Calculated properties

Li2Zn2GaSb (space group Pm) / PBE+D3(BJ) / DOS within ~0.4 eV of EF: 0.179 states/eV per atom
tetragonal PdPtNi₂ (space group P4/mmm) / EAM (force field) / elastic stiffness constant C44: 85.22 GPa / Voigt-Reuss-Hill Poisson ratio ν_VRH: 0.363 / longitudinal sound speed in the polycrystalline material: 4.359 km/s / isotropic aggregate VS: 2.022 km/s / elastic-constant Debye temperature TD: 289.8 K
RbKAl2Br8 (space group Cmmm) / LDA / volume per atom: 30.5 A^3/atom
tetragonal CuNaI₂ (space group P4/mmm) / PBE / E_f: -0.62 eV atom⁻¹
hexagonal Sn₂AgAuLi₂ (space group P-6m2), -2% biaxial strain parallel to (0001) / RPBE+D3 / volume per atom: 19.2 A^3/atom
rhombohedral SnCuF₆ (space group R-3) / PBE / DOS within ~0.2 eV of EF: 0.493 states/eV per atom / spin polarisation near the Fermi level: -100 % / largest local magnetic moment (spin contribution): 0.775 μB
CdHgSe2 (space group P-4m2), -1.5% biaxial strain in the (001) plane / r2SCAN+rVV10 / volume per atom: 28.7 A^3/atom
hcp Mg (space group P6₃/mmc), +1% biaxial strain parallel to (0001) / PBE / volume per atom: 23.2 A^3/atom [measured: unstrained Mg (P63/mmc): volume 23.24 Å³/atom (diffraction)]
tetragonal Zn₆CdBeS₈ (space group P-42m) / PBE / average electron effective mass: 0.19 mₑ
tetragonal ordered Ba₀.₈Ca₀.₂O (space group I4/mmm), -0.8% biaxial strain parallel to (100) / PBE / average electron effective mass: 0.52 mₑ
SnSiO4 (space group P-421m), +1.5% biaxial strain in the (001) plane, other dimensions held / PBE / harmonic mean of the directional hole effective masses: 1.645 mₑ / strain energy Es: 4.901 meV per atom / average in-plane normal stress (+ tensile, − compressive): 5.352 GPa
cubic NbN (space group Fm-3m) / optB88-vdW / theoretical bandgap energy: 0.00 eV [measured: band gap 0 eV (a metal, no gap)]
tetragonal CuPt₆Si (space group P4/mmm), at 1.5 gigapascals / PBEsol / volume per atom: 14.2 A^3/atom
monoclinic NiPd₂PtSi₄ (space group Pm), +2.25% uniaxial strain parallel to [010] / PBE / DOS within ~0.2 eV of EF: 0.283 states/eV per atom / strain energy Es: 2.107 meV per atom / applied uniaxial stress (σ > 0 for tension): 2.378 GPa
monoclinic ordered Si₀.₅Ge₂.₅P₄ (space group Pm) / PET-MAD-S 1.6 (machine-learned potential) / volume per atom: 22.9 A^3/atom
monoclinic LuYSi₂O₇ (space group C2), -1.5% biaxial strain parallel to (001) / PBE / harmonic mean of the directional hole effective masses: 2.801 mₑ / strain energy Es: 4.167 meV per atom / average in-plane normal stress (+ tensile, − compressive): -3.275 GPa
Ge2Ga2O5 (space group P-3m1) / LDA / average electron effective mass: 1.01 mₑ
InAl2BN4 (space group P3m1) / r²SCAN / unit-cell edge length a: 3.094 Å / unit-cell edge length c: 10.15 Å / calculated density: 4.647 g cm⁻³ / avg. NN distance rNN: 1.788 Å
tetragonal Al₂LuLaO₆ (space group I-42m) / PBE / theoretical smallest direct gap: 3.813 eV
hexagonal ReAsBr (space group P-6m2) / r²SCAN / DOS within ~0.2 eV of EF: 0.870 states/eV per atom
2H-AgCoO2 (space group P63/mmc) / PET-OMat-S (machine-learned potential) / volume per atom: 11.2 A^3/atom
monoclinic PtSr₂SeO₆ (space group C2/m) / PBEsol / volume per atom: 14.8 A^3/atom
monoclinic LiPSe₂ (space group Cm) / PBE (remark: doubtful) / harmonic mean of the directional hole effective masses: 0.064 mₑ
orthorhombic ordered Mo₀.₂₅W₀.₇₅S₂ (space group Imm2) / PBE+D3(BJ) / unit-cell edge length a: 3.153 Å / unit-cell parameter b: 24.23 Å / unit-cell edge length c: 5.461 Å / calculated density: 7.198 g cm⁻³ / avg. NN distance rNN: 2.404 Å / min. Mo–1NN distance: 2.401 Å